DFT results

We ran PET-MAD-S 1.6 (machine-learned potential) on Rb<sub>2</sub>NbF<sub>2</sub>Br<sub>4</sub> [C2/m, #12] and found that its volume per atom is 30.3 Å³ per atom.
When CaZn [Pm-3m, #221] is calculated with GGA-PBEsol, the volume per atom is 23.6 Å³ per atom.
When MgLiCuSiSTe3 [P1] is calculated with GGA-PBEsol, the volume per atom is 25.7 Å³ per atom.
When Zr<sub>5</sub>W [P-1, #2] is calculated with PET-OMat-S (machine-learned potential), the volume per atom is 21.9 Å³ per atom.
We ran PET-MAD-S 1.6 (machine-learned potential) on LaPtSiGe [Amm2, #38] and found that its volume per atom is 20.4 Å³ per atom.
When TiZrO [P3m1, #156] is calculated with HISS+SOC, the volume per atom is 13.8 Å³ per atom.
We ran SevenNet-0 (machine-learned potential) on vacancy-ordered double perovskite Cs<sub>2</sub>TeBr<sub>6</sub> and found that its volume per atom is 40.1 Å³ per atom. Measurements on Cs2TeBr6 (Fm-3m) find a volume of 35.71 Å³/atom (diffraction).
We ran r²SCAN on K<sub>4</sub>Pd<sub>2</sub>H<sub>6</sub>BrCl [Imm2, #44] and found that its volume per atom is 19.0 Å³ per atom.
We ran SevenNet-l3i5 (machine-learned potential) on Zr<sub>4</sub>PdAg [P4/mmm, #123] and found that its volume per atom is 21.0 Å³ per atom.
When Ti3SiGe5 [C2] is calculated with r²SCAN, the volume per atom is 15.5 Å³ per atom.
When Nb<sub>6</sub>ON<sub>5</sub> [I4/mmm, #139] is calculated with SOGGA, the volume per atom is 12.4 Å³ per atom.
When CoCu3Al6 [P3m1] is calculated with GGA-PBEsol, the volume per atom is 14.1 Å³ per atom.
When Zn6S5Se [R3] is calculated with HSE, the volume per atom is 20.5 Å³ per atom.
When ordered InP<sub>0.5</sub>As<sub>0.5</sub> [Pmc2<sub>1</sub>, #26] is calculated with GFN1-xTB (tight binding), the volume per atom is 27.2 Å³ per atom.
When RbBiH [P-1, #2] is calculated with r²SCAN, the volume per atom is 33.5 Å³ per atom.
We ran GGA-PBEsol on ordered Na<sub>0.5</sub>Li<sub>2.5</sub>TeF [I4/mmm, #139] and found that its volume per atom is 15.6 Å³ per atom.
We ran r²SCAN-L on KLaHf<sub>2</sub>O<sub>6</sub> [C2/m, #12] and found that its volume per atom is 18.7 Å³ per atom.
We ran r²SCAN+D3(BJ)-ATM on Ta<sub>4</sub>Ru<sub>3</sub>Al [P4/mmm, #123] and found that its volume per atom is 16.0 Å³ per atom.
We ran r²SCAN on TaNb<sub>2</sub>Se<sub>3</sub> [R32, #155] and found that its volume per atom is 17.7 Å³ per atom.
When RbAlPH [P6<sub>3</sub>mc, #186] is calculated with PET-OMat-S (machine-learned potential), the volume per atom is 22.1 Å³ per atom.
When Sn<sub>2</sub>PtSe<sub>6</sub> [C2/m, #12] is calculated with rVV10, the volume per atom is 25.1 Å³ per atom.
We ran r²SCAN on ordered Mg<sub>0.25</sub>Cd<sub>0.5</sub>Zn<sub>0.25</sub>Te<sub>0.25</sub>S<sub>0.75</sub> [Cm, #8] and found that its volume per atom is 25.4 Å³ per atom.
We ran rVV10 on AsP [P21/m] and found that its volume per atom is 23.7 Å³ per atom.
We ran r²SCAN on LuSc<sub>3</sub>Nb<sub>4</sub>Si<sub>4</sub> [I4mm, #107] and found that its volume per atom is 18.9 Å³ per atom.
We ran r²SCAN on Ag<sub>2</sub>Bi<sub>2</sub>ZrO<sub>4</sub>Se<sub>2</sub> [I4/mmm, #139] and found that its volume per atom is 16.6 Å³ per atom.
When Fe<sub>2</sub>Pt<sub>3</sub>Ni<sub>4</sub> [C2/m, #12] is calculated with r²SCAN, the volume per atom is 12.6 Å³ per atom.
When Sc<sub>2</sub>Ge<sub>2</sub>Se<sub>5</sub> [Cm, #8] is calculated with PET-OMat-S (machine-learned potential), the volume per atom is 24.2 Å³ per atom.
When AgIn<sub>2</sub>AsTe<sub>2</sub> [I-4m2, #119] is calculated with GGA-PBEsol (remark: doubtful: it relaxed to a cell whose proportions differ from the given one's by over 8%), the volume per atom is 31.4 Å³ per atom.
When CsKNa2Te2 [P-3m1] is calculated with r²SCAN, the volume per atom is 37.7 Å³ per atom.
We ran HSE on Al2Ga3NP4 [C2] and found that its volume per atom is 18.0 Å³ per atom.
We ran r²SCAN+rVV10 on Zr2Ge [I4/mmm] and found that its volume per atom is 19.8 Å³ per atom.
We ran SevenNet-0 (machine-learned potential) on ordered BeSiAs<sub>0.5</sub>P<sub>1.5</sub> [Pm, #6] and found that its volume per atom is 17.2 Å³ per atom.